First-principles data

monoclinic tin silicide (Sn3Si2) in Cm, No. 8 by PBEsol => V/N 28 Å³ per atom
trigonal Mn2SSe(11-20) surface in P3m1, No. 156, 8.0 Å thin film by vdW-DF2 (remark: not the ground state) => total magnetic moment per atom 2.5 μB/atom
trigonal SnSSe in P3m1, No. 156 by PBE+D3(BJ) => V/N 24 Å³ per atom
α-GeSe, 2D sheet, 1L nanosheet by rev-vdW-DF2 => E_vac − E_CBM 3.5 eV [experiment: GeSe (Pnma): electron affinity = 4.27 eV (ionisation energy less the band gap)]
rhombohedral Pb2SSe(11-20) surface in R-3m, No. 166, 4.2 Å thin film by PBEsol => surface energy γ 0.3 J/m²
trigonal hafnium tin selenide (Hf3SnSe8) in P-3m1, No. 164, 2D sheet, 1L nanosheet by PBE+D3(BJ) => average DOS within approximately ±0.2 eV of the Fermi level 0.127 states/eV per atom
trigonal BAl3P2As2 in P3m1, No. 156, neutral phosphorus-on-aluminum antisite (P_Al) (next to 4 As), 32-atom host supercell, chemical potentials taken from the elemental phases by SevenNet-l3i5 (machine-learned potential) => E_form 1.5 eV
chalcopyrite InAgTe2 by r2SCAN => bulk modulus 42 GPa [experiment: bulk modulus = 34.01 GPa (powder)]
Pt4S4TeSe3, sheet by HSE03 (remark: doubtful) => ionization potential 6.6 eV
tetragonal In2AsP in P-4m2, No. 115 by PBE => ω_max(Γ) of the simulation cell 291.5 1/cm, ΔH_mix relative to InAs (F-43m) and InP (F-43m) 7.424 meV/atom
ε-InAu3(100) surface, 4.7 Å thin film by LDA (VWN) => calculated VBM–CBM gap 0.0 eV
orthorhombic barium calcium zinc nitride (BaCa3Zn2N4) in Amm2, No. 38 by MACE-MPA-0 (machine-learned potential) => ω_max(Γ) of the simulation cell 697.2 1/cm, ΔH_mix relative to Ca2ZnN2 (I4/mmm) and Ba2ZnN2 (I4/mmm) 93.07 meV/atom
A15 GaNb3, hafnium atom occupying a niobium lattice site (Hf_Nb), 1 out of 24 by PBE => average DOS within approximately ±0.4 eV of the Fermi level 1.240 states/eV per atom
WSTe, Sb substituting for Te in a sheet, 8.33% Sb by PBE => geometric thickness (center to center of the outermost atoms) 3.450 angstrom, mean dopant–neighbour distance over the 3 closest atoms 2.789 angstrom, per-atom area change ΔA/A0 0.574 %
monoclinic lithium gallium aluminum oxide (Li2GaAlO4) in C2/m, No. 12 by HSE06@PBE => calculated direct band gap 6.885 eV
kotulskite (PdTe) in P63/mmc by PBEsol => unit-cell edge length a 4.177 angstrom, c 5.623 angstrom [experiment: a = 4.14 Å (NiAs type)]
SnPtSSe3 in P3m1, Sb substituting for S, 1 in 4 by PBE+D3(BJ) => average DOS within approximately ±0.4 eV of the Fermi level 0.231 states/eV per atom
rhombohedral InBPSb in R3m, No. 160, neutral phosphorus monovacancy (V_P), 28-atom host supercell, chemical potentials taken from the elemental phases by r2SCAN => E_form 1.9 eV
scheelite-type MoSrO4, neutral native oxygen interstitial (O_i), 24 atoms/cell by r2SCAN => maximum displacement of a host atom from its unrelaxed position 0.606 angstrom
orthorhombic SnGeSe2 in Pmc21, No. 26, 2D sheet, number of layers: 2 by LDA => calculated VBM–CBM gap 0.8 eV
tetragonal nickel boride (Ni2B) in I4/mcm, No. 140, (100) surface, 9.8 Å thin film by LDA => calculated VBM–CBM gap 0.0 eV [experiment: bulk Ni2B (I4/mcm): band gap = 0 eV (metallic, no gap)]
defect chalcopyrite Ga2CdSe4 by SevenNet-l3i5 (machine-learned potential) => V/N 27 Å³ per atom [experiment: volume = 25.28 Å³/atom (diffraction)]
Fe2P-type Pt2Ge in P-62m, No. 189 by PBE => formation energy from the elements -0.4 eV atom⁻¹
orthorhombic Cu-Ag-Ga-Sn compound Cu2Ag4GaSn in Amm2, No. 38 by PET-OMat-S (machine-learned potential) (remark: doubtful: the cell and its end members may not have kept one structure) => ΔH_mix relative to Cu6GaSn (P-6m2) and Ag6GaSn (P-6m2) 55.60 meV/atom